Computed values

Compound; Space group; Case; experimental value; Method; Remark; Result
MnFeNi(11-20) surface; P3m1, no. 156; slab thickness = 3.6 Å; -; vdW-DF-C09; doubtful; electronic density of states near the Fermi level (within about 0.2 eV) 1.774 states/eV per atom
ordered MoSe0.5Te1.5; P-3m1, no. 164; -; -; rev-vdW-DF2; -; ΔE_f -0.3 eV per atom
MgGeTi2O6; R3; neutral Mg interstitial, 40-atom cell, from the pure elements; -; PBEsol; -; energy of formation 0.4 eV
L10 NiZn; P4/mmm; (110) surface, 7.7 Å film; -; PBEsol; -; electronic density of states near the Fermi level (within about 0.2 eV) 0.540 states/eV per atom
InZrCN; -; thin film exposing the (110) face, approximately 9 Å thick, indexed in the unit cell of the ordered structure; -; PBE; -; work function φ 3.5 eV
SnSSe; P21/m, no. 11; two-dimensional crystal, 1-layer slab; -; LDA; -; electron affinity (EA) 5.5 eV
ordered Cd0.5Zn0.5Se(11-20) surface; P3m1, no. 156; slab thickness = 6.2 Å; -; PBEsol; -; ionization potential 5.9 eV
NiAs-type MoN; P63/mmc; -; MoN (P63mc): volume 10.01 Å³/atom (diffraction); MACE-MPA-0 (machine-learned potential); -; average volume per atom 10 Å3/atom
MgCu4Sn; F-43m, no. 216; Zn at the Cu position, 1-in-16 replacement; -; PBEsol; -; substitutional energy -0.1 eV
diamond cubic Si; -; neutral monovacancy, simulation box of 54 atoms; -; rSCAN; doubtful; "net spin magnetic moment per cell 0.243 μ_B; largest local magnetic moment (spin contribution) 0.017 μ_B"
Mg2PtAg(110) surface; P4/mmm, no. 123; slab thickness = 4.4 Å; -; PBEsol; doubtful; electronic density of states near the Fermi level (within about 0.2 eV) 0.411 states/eV per atom
AlBSbAs; Pm, no. 6; -; -; r2SCAN; -; average volume per atom 21 Å3/atom
Bi3AsSe6; Cm, no. 8; -; -; PBE+D3(BJ); doubtful: the gap is so narrow that the bands may be inverted; CBM effective mass 0.32 m_e
AuAg(11-20) surface; P-6m2, no. 187; slab thickness = 8.8 Å; -; PBE; -; surface energy per unit area 0.8 J/m2
ZrSnS4; P2/m, no. 10; -; -; r2SCAN; doubtful: the gap is so narrow that the bands may be inverted; hole effective mass (harmonic mean over directions) 0.640 m_e
ordered InSe0.5S0.5; R3m, no. 160; two-dimensional crystal, 2 monolayers; -; BLYP+D3; -; cleavage energy 0.5 J/m2